Calculated properties

[HSE06] AuInSe2 (R-3m): average volume per atom = 28 Å^3/atom
[HSE06] Ba2MgCdAu4Zn2 (C222): calculated Eg = 0.0 eV
[r2SCAN] ZrMo₃B₄ (Pmm2): heat of formation = -0.6 eV atom⁻¹
[r²SCAN+D3(BJ)] Sn2HfS3Se3 (P3m1): theoretical density = 5.665 g/cc, nearest-neighbor distance averaged over all atoms = 2.612 Å, lattice parameter a = 3.725 Å, lattice constant c = 18.27 Å, mean bond length between the Hf site and its 6 nearest neighbours = 2.612 Å
[SevenNet-l3i5 (machine-learned potential)] MgTaAu2 (P4/mmm): lowest zone-centre optic mode frequency (negative when imaginary) = 61.60 1/cm
[DD-RSH-CAM] post-perovskite magnesium metagermanate (Cmcm), +1% (010) biaxial strain: calculated smallest valence-to-conduction band gap at the same k-point = 6.260 eV [experiment: unstrained MgGeO3 (Pbca): optical gap = 5.68 eV (polycrystal, 295 K, diffuse reflectance)]
[PBEsol+DMFT] TiTa₃Si₂ (Fmm2): largest long-lived d-shell local moment in the paramagnetic state = 0.101 μ_B, instantaneous d-shell moment (maximum over sites) = 1.609 μ_B, m*/m_band = 1.043
[PBEsol] Au5Tl (Cmmm) (remark: without LO-TO splitting): highest Γ-point phonon frequency = 130 1/cm